Computed values

hexagonal Ti₂ScB₆ (P6/mmm, hexagonal) by r²SCAN → formation energy -1.1 eV/atom
triclinic Ta₃Li₅O₁₀ (P-1, triclinic) by r²SCAN → net magnetization 0.0 μB/atom
Li3Co4Si8 (Pm-3m) by PBEsol → G 82 GPa, elastic modulus 209 GPa
wurtzite AlAs (P63mc), carriers: holes by a thermal average over PBEsol's bands (fitted to HSE06's, with spin-orbit coupling) → conductivity effective mass of holes from the HSE06 band structure 0.657 m_e
CaCu4Si3 (P4/mmm) by r²SCAN → rms group velocity of electrons at the Fermi energy 7.75 10⁵ m/s, Drude plasma frequency for E ∥ a 6.29 eV, plasma frequency ωp along b 6.29 eV, plasma frequency for light polarized along c 5.29 eV
CuMo2O7 (C2) by derived from Berry phases for the Born charges (r2SCAN) → max. principal BEC of Mo 9.06 e
chalcopyrite zinc germanium diarsenide by r2SCAN+rVV10 → mass density 5.37 g/cm³, E_hull (compound itself excluded from the hull) -65 meV atom⁻¹, E_coh 3.18 eV/atom [lab value: density 5.32 g/cm³ (chalcopyrite)]
Tc5Si3 (I4/mcm) by PBEsol → atomic volume 13 Å3/atom
AlWSi2ON4F (R3m) by r²SCAN → atomic volume 11 Å3/atom
orthorhombic WV₂O₆ (Pbcn, orthorhombic) by r2SCAN+U → formation energy -2.4 eV/atom
rhombohedral Al₂Y₂C₃ (R-3m, rhombohedral) by r²SCAN → atomic volume 14 Å3/atom
CdF2 (P42/mnm) by HSE06 → calculated minimum direct band gap 4.97 eV [lab value: CdF2 (Fm-3m): smallest direct gap 8.7 eV]